Calculated properties

Formula  Space group  Case  measured  Method  Result
ErAuAg  I4mm, no. 107  -  -  DFT-PBEsol  ΔHf -0.60 eV per atom
Mo2NiCo  P4/mmm  on the lattice of Mo2RhCo  -  r²SCAN+rVV10  density of states N(E) averaged over approximately EF ± 0.2 eV 0.801 states/eV per atom; degree of spin polarisation around EF 16.40 %; largest local spin magnetic moment μ_spin 1.428 μB
C4H6N2Se3  P21/c  -  -  r²SCAN+D4  effective mass of electrons 2.67 m₀
Ir2Ni  P-3m1, no. 164  (11-20) in-plane biaxial strain of +0.75%  -  PBEsol+DMFT  largest paramagnetic-state d-shell local moment at long times 0.168 μB; highest instantaneous on-site magnetic moment of the d electrons 1.052 μB; quasiparticle mass renormalization 1.292
Ca2N2S  C2/c, no. 15  at p = 8 GPa  -  DFT-r2SCAN  calculated band-gap energy 0.00 eV
CaZn2Sn2  I4/mmm, no. 139  -  -  DFT-PBEsol  ΔHf -0.25 eV per atom
ordered Cu2ZnSi0.5Ge0.5S4  C2, no. 5  -  -  DFT-r2SCAN  cell volume per atom 18.2 Å3/atom
C5H5NO3  Pnma, no. 62  at p = 4 GPa  -  rMGGAC  calculated band-gap energy 4.03 eV
Ba2LuWO6  P4/mmm, no. 123  ε_[100] = -1%, uniaxial  -  DFT-PBEsol  density of states N(E) averaged over approximately EF ± 0.2 eV 0.277 states/eV per atom; strain energy 1.465 meV atom⁻¹; uniaxial tensile stress (negative in compression) -2.963 GPa
platinum ditelluride (PtTe2)  P-3m1, no. 164  (0001) in-plane biaxial strain of +1%  unstrained PtTe2 (P-3m1): volume 24.43 Å³/atom (diffraction)  DFT-HSE06  cell volume per atom 25.2 Å3/atom
stannite copper zinc germanium sulfide  I-42m, no. 121  ε_[001] = +3%, uniaxial  -  DFT-PBEsol  effective mass of electrons 0.10 m₀
LiBaBiICl5  P1, no. 1  -  -  DFT-r2SCAN  length of lattice vector a 6.725 Å; lattice constant b 6.842 Å; c 7.003 Å; D_calc 3.839 g/cm3; mean distance to the closest neighbouring atom 2.661 Å
Fe5CoNi6  Immm, no. 71  in the unit cell of Fe5CoPt6  -  DFT-PBEsol  density of states N(E) averaged over approximately EF ± 0.4 eV 0.984 states/eV per atom; degree of spin polarisation around EF -63.49 %; largest local spin magnetic moment μ_spin 2.983 μB
Zr2HgAl  I4/mmm, no. 139  -  -  PET-OMat-S (machine-learned potential)  GH 32.43 GPa; Young's modulus E in the Hill approximation 87.74 GPa; relative energy vs. the P4/mmm polymorph 31.17 meV atom⁻¹; Poisson's ratio (Hill) 0.353; isotropic aggregate VP 4.130 km/s; shear sound speed (polycrystalline) 1.970 km/s
As4Se2S3  C2/c, no. 15  ε_[100] = -3.6%, uniaxial  -  PBEsol+D3  calculated minimum direct band gap 0.642 eV
Sc3RhCo2  I4/mmm, no. 139  I4/mmm ordered phase, 56% dissimilar pairs  -  DFT-PBEsol  D_calc 6.489 g/cm3; mean distance to the closest neighbouring atom 2.690 Å; length of lattice vector a 4.411 Å; c 18.71 Å